Calculated properties

BaGa₂In₂ (#139), under biaxial strain of +1.2% in the (110) plane
functional: DFT-HSE06
volume: 26.6 Å³/atom

AsC₂Zr₃ (#194)
functional: PET-OMat-S (machine-learned potential)
volume: 15.3 Å³/atom

Lu₄P₃Sb (#65)
functional: PET-OMat-S (machine-learned potential)
volume: 22.9 Å³/atom

Ag₂CaSn (#225)
functional: PET-MAD-S 1.6 (machine-learned potential)
volume: 21.4 Å³/atom

chalcopyrite BeP₂Sn
functional: DFT-PBEsol
volume: 19.5 Å³/atom

tetragonal HfO₂, at a pressure of 5 GPa
functional: DFT-PBEsol
volume: 10.5 Å³/atom
measured: HfO2 (P21/c) at ambient pressure: volume 11.53 Å³/atom (diffraction)

Bi₃La₄PbZr₄ (#107)
functional: DFT-r2SCAN
volume: 29.7 Å³/atom

Ag2LiGaF6 (Fm-3m)
functional: SevenNet-0 (machine-learned potential)
volume: 12.6 Å³/atom

Ti4ZnInO2 (P-6m2)
functional: DFT-r2SCAN
volume: 13.6 Å³/atom

RbNaZnS2 (C2/c)
functional: BLYP+D3(BJ)
volume: 24.5 Å³/atom

Ca2Mn3As2O2 (I-4m2)
functional: HISS
volume: 17.4 Å³/atom

In₃Pb₂Sb₃Sn (#146)
functional: DFT-PBEsol
volume: 29.3 Å³/atom

CoNi₄Pd (#65), under biaxial strain of +1.5% in the (001) plane
functional: DFT-HSE06
remark: doubtful: it relaxed to a cell whose proportions differ from the given one's by over 8%
volume: 12.5 Å³/atom

Li₂Se₂Sr (#164)
functional: SCAN+rVV10
volume: 22.9 Å³/atom

AlCuTi (#194)
functional: MACE-MPA-0 (machine-learned potential)
volume: 14.7 Å³/atom

GaIn₄N₅ (#12)
functional: DFT-r2SCAN
volume: 12.0 Å³/atom